| crystal | space group | method | result | experimental value |
|---|---|---|---|---|
| Bi2Te2S | P63mc | HSE06 hybrid DFT | computed minimum direct band gap 0.73 eV | Bi2Te2S (R-3m): band gap = 0.22 eV (polycrystal, from the Seebeck coefficient against temperature) |
| Bi2S2Te | P3m1 | HSE06 hybrid DFT | computed minimum direct band gap 1.18 eV | - |
| CsBiO2 | R-3 | HSE06 hybrid DFT | computed minimum direct band gap 3.35 eV | - |
| AlTe3Y | Cmc21 | HSE06 hybrid DFT | computed minimum direct band gap 1.60 eV; computed band gap with SOC 1.36 eV | - |
| CaO3S | P21/c | HSE06 hybrid DFT | computed minimum direct band gap 4.63 eV | - |
| BH5NNa | Pbca | HSE06 hybrid DFT | computed minimum direct band gap 5.76 eV | - |
| AsLa3Se3 | R3c | HSE06 hybrid DFT | computed minimum direct band gap 1.43 eV; computed band gap with SOC 1.35 eV | - |
| Cu3LaO12Ti4 | Immm | HSE06 hybrid DFT | computed minimum direct band gap 0.80 eV; mass density 5.71 g/cc; E_compound − E_competing phases 55 meV atom⁻¹ | - |
| NaHfO(AsO4) | C2/c | HSE06 hybrid DFT | computed minimum direct band gap 5.01 eV; computed band gap with SOC 5.01 eV | - |
| ordered Rb0.5K0.5CuSe | P-3m1 | HSE06 hybrid DFT | computed minimum direct band gap 1.27 eV; computed band gap with SOC 1.23 eV; mass density 4.43 g/cc; E_compound − E_competing phases 21 meV atom⁻¹ | - |
| FHfLaMgO5Sr | P21 | HSE06 hybrid DFT | computed minimum direct band gap 6.40 eV; mass density 6.60 g/cc; E_compound − E_competing phases 85 meV atom⁻¹ | - |
| LaO24Sb2W4Y5 | P2 | r2SCAN meta-GGA | computed minimum direct band gap 2.08 eV | - |
| AlC4NSi4 | Cmc21 | r2SCAN meta-GGA | computed minimum direct band gap 3.42 eV | - |
| BiInSn2O8 | Immm | HSE06 hybrid DFT | computed minimum direct band gap 1.30 eV | - |
| As2O8ScTl | I-4m2 | HSE06 hybrid DFT | computed minimum direct band gap 3.77 eV; computed band gap with SOC 3.65 eV | - |
| BBi4FGe5O17 | Pm | r2SCANh | computed minimum direct band gap 4.41 eV; mass density 6.09 g/cc; E_compound − E_competing phases 53 meV atom⁻¹ | - |